First-principles data

| Crystal | Space group | experimental value | Method | Result |
|---|---|---|---|---|
| BaMnF4 | I4/mcm, tetragonal | BaMnF4 (Cmc21): volume 15.93 Å³/atom (245 K, diffraction) | r2SCAN+U | volume 16.9 Å^3/atom |
| ScCuZn2 | F-43m, cubic | - | DFT (r2SCAN) | real part ε_1 of the complex permittivity for 633 nm light -7.1; optical dielectric constant (imaginary part, 633 nm) 15 |
| Sc5HfAg4 | P4/mmm | - | DFT (r2SCAN) | unscreened free-electron (Drude) plasma energy 3.71 eV; smallest principal value of unscreened ħω_p 2.21 eV; lowest-energy plasmon 11.72 eV; localized surface plasmon resonance quality factor −ε_1/ε_2 at 633 nm 0.32; total solar absorptance of an opaque surface 41 %; light transmittance τ_v of a 10 nm layer 44 % |
| CsK3Cu2As2 | Pm | - | r2SCAN+rVV10 shifted to the HSE06 gap | calculated E_onset − E_g 0.36 eV; direct-transition absorption onset at α = 10 × 10⁴ cm⁻¹ 2.45 eV; direct contribution to the absorption coefficient at 589 nm 3.7 per μm; photovoltaic efficiency limit of a 0.5 μm film from direct optical transitions 21.5 % |
| Zr2RhAu6 | C2/m, monoclinic | - | DFT (r2SCAN) | average interband dielectric loss factor ε″ over the 800–2500 nm band 31 |
| Y2Fe4RhB4 | Fmmm, orthorhombic | - | DFT (r2SCAN) | principal EFG component V_zz at the Y site -7.98 ×10²¹ V/m²; EFG asymmetry parameter η at the Y site 0.78; principal EFG component V_zz at the Rh site 9.12 ×10²¹ V/m²; EFG asymmetry parameter η at the Rh site 0.02; principal EFG component V_zz at the B site 0.87 ×10²¹ V/m²; EFG asymmetry parameter η at the B site 0.32 |
| C24H20Cl2CuN4O4 | P-1, triclinic | - | r2SCAN+rVV10 | energy above the hull (EAH) 267 meV/atom; energy of cohesion 5.06 eV/atom; D_calc 1.78 g/cm3 |
| Ba3GaS4Br | Pnma, orthorhombic | - | r2SCAN+rVV10 | VBM-referenced center of mass of the occupied S 3p partial DOS -1.33 eV; 4p orbital population per Br atom (occupied states) 5.8; VBM-referenced center of mass of the occupied Br 4p partial DOS -2.81 eV |